AlTaO$_{4}$ (I4$_{1}$md) (temperature: 300) was studied in Boltzmann equation in PET-MAD, on a structure that the potential relaxed and DFT didn't, where its average lattice thermal conductivity at 300 K from the Boltzmann transport equation with a machine-learned potential equals 10.47 W m-1 K-1, its largest eigenvalue of the κ$_{l}$ tensor at 300 K (MLIP + BTE) equals 13.32 W m-1 K-1, its LTC in the most thermally resistive direction at 300 K from the phonon Boltzmann equation with MLIP force constants equals 9.04 W m-1 K-1, its highest-to-lowest directional ratio of lattice thermal conductivity κ$_{l}$ at 300 K obtained by solving the BTE with a machine learning potential (MLP) equals 1.47, its directionally averaged lattice thermal conductivity κ$_{L}$ of the isotopically pure crystal at 300 K from the phonon BTE with an ML potential equals 10.47 W m-1 K-1 and its average phonon broadening relative to mode frequency at 300 K from the BTE with a machine-learning force field equals 1.9 %. As measured, AlTaO4 (C2/m) has a thermal conductivity of 3.9 W/(m K) (polycrystal, 94.5% dense, 298 K, laser flash with DSC heat capacity).